DFT results

WC run on Cs2Se, (010) film, about 10 Å thick, with Tl for the outermost Cs finished: calculated Eg (direct) = 2.038 eV
hybrid DFT (HSE06) run on Sr2AuBi (Fm-3m) finished: calculated Eg (direct) = 0.638 eV
hybrid DFT (HSE06) run on monoclinic TiGeO4 (P21/c, monoclinic) finished: calculated Eg (direct) = 3.146 eV
DFT (PBEsol) run on orthorhombic CdHg4STe4(1 0 0) surface (Imm2, orthorhombic), 6.8 Å film finished: calculated Eg (direct) = 0.915 eV
HISS run on monoclinic In6P5As(1 0 0) surface (C2, monoclinic), 12.5 Å film finished: calculated Eg (direct) = 1.959 eV
DFT (r2SCAN) run on trigonal InGa2AlP4(11-20) surface (P3m1, trigonal), 3.9 Å film finished: calculated Eg (direct) = 2.422 eV
DFT (r2SCAN) run on rhombohedral Pb3SnS3Se(11-20) surface (R3m, rhombohedral), 10.4 Å film (remark: doubtful: the cell's symmetry or starting geometry may have kept it from a lower structure) finished: calculated Eg (direct) = 0.990 eV
PBEsol+D3 run on tetragonal BaMgO2(1 0 0) surface (P4/nmm, tetragonal), 5.9 Å film finished: calculated Eg (direct) = 2.438 eV
hybrid DFT (HSE06) run on orthorhombic BaMg2S3(0 1 0) surface (Immm, orthorhombic), 7.7 Å film finished: calculated Eg (direct) = 2.526 eV
HISS run on Hg2SnSiAs4 (I-4), (100) surface, 12.0 Å film finished: calculated Eg (direct) = 1.334 eV
hybrid DFT (HSE06) run on monoclinic ScNbO4 (C2/m, monoclinic) finished: calculated Eg (direct) = 5.407 eV [expt.: ScNbO4 (monoclinic wolframite-type, P2/c): band gap = 4.8 eV (powder, UV-vis diffuse reflectance)]
hybrid DFT (HSE06) run on monoclinic Ba3MoO6(0 1 0) surface (C2/m, monoclinic), 6.0 Å film finished: calculated Eg (direct) = 3.568 eV
N12-SX run on HgIn4P4S (R3m), (11-20) surface, 6.2 Å film finished: calculated Eg (direct) = 1.723 eV
BEEF-vdW run on trigonal RaCd2P2 (P-3m1, trigonal) finished: calculated Eg (direct) = 0.640 eV
SOGGA run on rhombohedral InGa3PAs3(11-20) surface (R3m, rhombohedral), 10.1 Å film finished: calculated Eg (direct) = 0.947 eV
HISS+SOC run on monoclinic Pb3S2I2 (C2/m, monoclinic) finished: calculated Eg (direct) = 1.680 eV, mh* (harmonic average over directions) = 0.341 m₀
hybrid DFT (HSE06) run on triclinic NaPSe3(1 0 0) surface (P-1, triclinic), 17.6 Å film finished: calculated Eg (direct) = 2.364 eV
DFT (PBEsol) run on tetragonal Mg3SnSe4(1 0 0) surface (I-42m, tetragonal), 6.1 Å film finished: calculated Eg (direct) = 1.122 eV
hybrid DFT (HSE06) run on orthorhombic BiInO3(0 0 1) surface (Pnma, orthorhombic), 5.6 Å film finished: calculated Eg (direct) = 3.718 eV
hybrid DFT (HSE06) run on α-OsP4 finished: calculated Eg (direct) = 1.789 eV [expt.: OsP4 (h, triclinic, P-1): band gap = 0.6 eV (powder, 450 to 500 K, thermal gap, twice the resistivity activation energy, resistivity vs temperature)]
HSEsol run on KTlI2 (R-3m), (11-20) surface, 9.8 Å film finished: calculated Eg (direct) = 3.773 eV
HSE06+D3(BJ) run on rhombohedral Po3Bi2 (R-3m, rhombohedral), atomically thin sheet, 1 layer finished: calculated Eg (direct) = 1.052 eV
optB88-vdW run on YAlN2 (Pna21), (010) surface, 10.5 Å film finished: calculated Eg (direct) = 2.271 eV
DFT (PBEsol) run on KTaO3 (C2/c) finished: calculated Eg (direct) = 3.415 eV [expt.: KTaO3 (Pm-3m): smallest direct gap = 4.35 eV (single crystal, spectroscopic ellipsometry)]
hybrid DFT (HSE06) run on orthorhombic MgCdTe2(1 1 0) surface (Pmc21, orthorhombic), 11.9 Å film finished: calculated Eg (direct) = 2.609 eV
HISS run on BeZn2Te3, (100)-cut slab, about 8 Å thick ({110} on the underlying cubic axes), with S for the outermost Te finished: calculated Eg (direct) = 2.748 eV
HSE12+SOC run on monoclinic Y2PbTe4(0 0 1) surface (C2/m, monoclinic), 6.8 Å film finished: calculated Eg (direct) = 0.955 eV
DFT (r2SCAN) run on Sr2SbBr (R-3m) finished: calculated Eg (direct) = 1.393 eV
hybrid DFT (HSE06) run on SrS2 (C2/c), (010) surface, 6.7 Å film finished: calculated Eg (direct) = 2.308 eV
hybrid DFT (HSE06) run on trigonal GaBP2(11-20) surface (P3m1, trigonal), 8.7 Å film finished: calculated Eg (direct) = 1.803 eV
DFT (r2SCAN) run on tetragonal NaAgIn2Te4(1 0 0) surface (I-42m, tetragonal), 6.4 Å film finished: calculated Eg (direct) = 0.939 eV
HSE06+D3 run on trigonal GaAlSeS (P-3m1, trigonal) (remark: doubtful: the cells may differ in a second way, such as a distortion that only some of them made, so their differences needn't come from the stated change) finished: calculated Eg (direct) = 2.835 eV